Computed values

Calculations on WRuO₄ (No. 109) with GGA-PBEsol (remark: without LO-TO splitting) yield a highest zone-center phonon of 875 cm-1.
With GGA-PBEsol, we obtain for ordered AlAs₀.₅Sb₀.₅ (No. 115) (+1.2% biaxial strain in the (001) plane) (remark: without LO-TO splitting) a highest zone-center phonon of 348 cm-1.
With HSE, we obtain for PtAlSn (F-43m) (remark: without LO-TO splitting) a highest zone-center phonon of 222 cm-1.
With GGA-PBEsol, we obtain for In3Al2P4Sb (R3m) (+4.5% biaxial strain in the (0001) plane) (remark: without LO-TO splitting) a highest zone-center phonon of 418 cm-1.
With GGA-PBEsol, we obtain for Li2HgBr4 (I-42m) (at 0.5 GPa) (remark: without LO-TO splitting) a highest zone-center phonon of 334 cm-1.
Calculations on Al₂YSc₂N₅ (No. 160) (+3% biaxial strain in the (0001) plane, other dimensions held) with HSE (remark: without LO-TO splitting) yield a highest zone-center phonon of 690 cm-1.
With MACE-MPA-0 (machine-learned potential), we obtain for Ga₂InBP₄ (No. 6) (remark: without LO-TO splitting) a highest zone-center phonon of 511 cm-1.
With GGA-PBEsol, we obtain for Ga₄ZnP₄S (No. 160) (remark: without LO-TO splitting) a highest zone-center phonon of 378 cm-1.
Calculations on Hg₂CdSTe₂ (No. 21) with Stillinger-Weber (force field) (remark: doubtful: it relaxed to a cell whose proportions differ from the given one's by over 8%; without LO-TO splitting) yield a highest zone-center phonon of 320 cm-1.
With r²SCAN, we obtain for ordered AcLuTe₂.₅S₀.₅ (No. 8) (remark: without LO-TO splitting) a highest zone-center phonon of 213 cm-1.
With r2SCAN+D3(BJ), we obtain for ZrAs₂O₆F₂ (No. 164) (on the lattice of ZrP2O6F2) (remark: without LO-TO splitting) a highest zone-center phonon of 1084 cm-1.
With GGA-PBEsol, we obtain for BiAgO₂ (No. 12) (remark: without LO-TO splitting) a highest zone-center phonon of 579 cm-1.
With GGA-PBEsol, we obtain for B2 CoGa (Pm-3m) (-1% uniaxial strain along [001]) (remark: without LO-TO splitting) a highest zone-center phonon of 245 cm-1.
Calculations on Ta2Nb2CN (P3m1) with PET-OMat-S (machine-learned potential) (remark: without LO-TO splitting) yield a highest zone-center phonon of 619 cm-1.
Calculations on PtCuMoTa (No. 47) with GGA-PBEsol (remark: without LO-TO splitting) yield a highest zone-center phonon of 222 cm-1.
With r²SCAN, we obtain for GaSb4As5 (Cm) (remark: without LO-TO splitting) a highest zone-center phonon of 272 cm-1.
Calculations on SnCoAg₂ (No. 194) with HSE (remark: doubtful: the run may have ended in a false, metastable or unconverged electronic or spin state; without LO-TO splitting) yield a highest zone-center phonon of 214 cm-1.
Calculations on ordered Sn₀.₂Ge₀.₄Si₀.₄ (No. 8) with r²SCAN (remark: without LO-TO splitting) yield a highest zone-center phonon of 465 cm-1.
With GGA-PBEsol, we obtain for Cu₃AsS₄ (No. 121) (+3% uniaxial strain along [100]) (remark: without LO-TO splitting) a highest zone-center phonon of 323 cm-1.
With r²SCAN, we obtain for InGa2PBi2 (I-4m2) (remark: without LO-TO splitting) a highest zone-center phonon of 290 cm-1.
Calculations on Ga₂Re₂YC (No. 123) (on the lattice of YMn2Ga2C) with GGA-PBEsol (remark: without LO-TO splitting) yield a highest zone-center phonon of 891 cm-1.
With WC, we obtain for PbTiZn₂O₆ (No. 146) (remark: without LO-TO splitting) a highest zone-center phonon of 660 cm-1.
Calculations on 3R-MoSe₂ (+1.5% uniaxial strain along [1-100]) with PET-MAD-S 1.6+D3(BJ) (machine-learned potential) (remark: without LO-TO splitting) yield a highest zone-center phonon of 352 cm-1. In the lab, MoSe2 (2H, P63/mmc) shows a highest zone-centre phonon of 353 cm⁻¹ (few layers, film, 2 layers, 300 K, confocal Raman).
Calculations on SrO₂ (No. 63) (-1% uniaxial strain along [100]) with r2SCAN+D4 (remark: without LO-TO splitting) yield a highest zone-center phonon of 886 cm-1. Measurements on unstrained SrO2 (I4/mmm) find a highest zone-centre phonon of 865 cm⁻¹ (powder, Raman).